First-principles data

HSE06 gives Sr$_{2}$ZnSn$_{2}$OS$_{6}$ (space group P-42$_{1}$m) a mean atomic volume of 25.1 Å³ per atom. optB88-vdW gives TmZn (space group Pm-3m) a mean atomic volume of 21.4 Å³ per atom. In the lab, it shows a volume of 21.70 Å³/atom (diffraction). r2SCAN predicts that corundum-type V$_{2}$O$_{3}$ has a mean atomic volume of 9.9 Å³ per atom. Measurements on V2O3 (R-3c) find a volume of 9.91 Å³/atom (diffraction). MS2 gives Cu$_{2}$ZnSnS$_{4}$ (space group I-4) a mean atomic volume of 19.9 Å³ per atom. Measurements on it find a volume of 20.02 Å³/atom (293 K, diffraction). vdW-DF3-opt2 gives CdP$_{4}$ (space group P2$_{1}$/c) a mean atomic volume of 20.5 Å³ per atom. When it is measured, the volume is 20.67 Å³/atom (diffraction). BLYP gives Nb$_{3}$Br$_{8}$ (space group R-3m) (remark: it relaxed far from the starting structure) a mean atomic volume of 51.1 Å³ per atom. In the lab, it shows a volume of 25.64 Å³/atom (diffraction). PBEsol predicts that ZrAu$_{2}$ (space group I4/mmm) has a mean atomic volume of 18.3 Å³ per atom. r²SCAN0 gives CdMoTeO$_{6}$ (space group P-42$_{1}$m) a mean atomic volume of 14.0 Å³ per atom. Experiment gives CdMoTeO6 (P-421m) a volume of 14.07 Å³/atom (293 K, diffraction). PBE predicts that orthorhombic PtSi (space group Pnma) has a mean atomic volume of 15.4 Å³ per atom. Measurements on it find a volume of 14.95 Å³/atom (diffraction). BEEF-vdW predicts that CuInTe2 (space group I-42d) has a mean atomic volume of 32.2 Å³ per atom. Experiment gives it a volume of 29.33 Å³/atom (diffraction). PBE+D3 gives reedmergnerite (NaSi$_{3}$BO$_{8}$) a mean atomic volume of 11.4 Å³ per atom. Experiment gives NaSi3BO8 (P-1) a volume of 11.33 Å³/atom (diffraction). HSE06 gives CsBi$_{3}$Se$_{5}$ (space group Pnma) a mean atomic volume of 33.4 Å³ per atom. In the lab, CsBi3Se5 (Pnma) shows a volume of 32.86 Å³/atom (293 K, diffraction). BLYP gives FeTe$_{2}$O$_{5}$Br (space group P2$_{1}$/c) (remark: it relaxed far from the starting structure) a mean atomic volume of 31.1 Å³ per atom. Measurements on it find a volume of 16.67 Å³/atom (291 K, diffraction). PBEsol gives Ti$_{2}$Ag (space group I4/mmm) a mean atomic volume of 16.6 Å³ per atom. HSE06+D3 gives In$_{6}$S$_{7}$ (space group P2$_{1}$/m) a mean atomic volume of 22.1 Å³ per atom. Measurements on In6S7 (P21/m) find a volume of 22.86 Å³/atom (diffraction). PBEsol predicts that B33 ZrPd has a mean atomic volume of 18.5 Å³ per atom. BLYP predicts that monoclinic WO2 (space group P21/c) has a mean atomic volume of 11.7 Å³ per atom. Experiment gives WO2 (P21/c) a volume of 11.09 Å³/atom (diffraction). vdW-DF2 predicts that matlockite-type PbBrF has a mean atomic volume of 24.8 Å³ per atom. In the lab, PbBrF (P4/nmm) shows a volume of 22.10 Å³/atom (diffraction). rVV10 gives Hf$_{2}$InC MAX phase a mean atomic volume of 18.1 Å³ per atom. vdW-DF3-opt2 predicts that NaCl-type LaN has a mean atomic volume of 18.4 Å³ per atom. Experimentally, it has a volume of 18.50 Å³/atom (diffraction). PBE+D3 predicts that bcc W has a mean atomic volume of 15.8 Å³ per atom. When it is measured, the volume is 15.85 Å³/atom (298 K, diffraction). vdW-DF3-opt2 predicts that demicheleite-(Cl) (BiSCl) (space group Pnma) has a mean atomic volume of 25.5 Å³ per atom. Experimentally, BiSCl (Pnma) has a volume of 25.79 Å³/atom (diffraction). optB88-vdW gives type-I clathrate K$_{4}$Si$_{23}$ a mean atomic volume of 20.5 Å³ per atom. Experimentally, K4Si23 (Pm-3n) has a volume of 20.24 Å³/atom (diffraction). rVV10 predicts that hexagonal Laves phase GdRu$_{2}$ has a mean atomic volume of 18.5 Å³ per atom.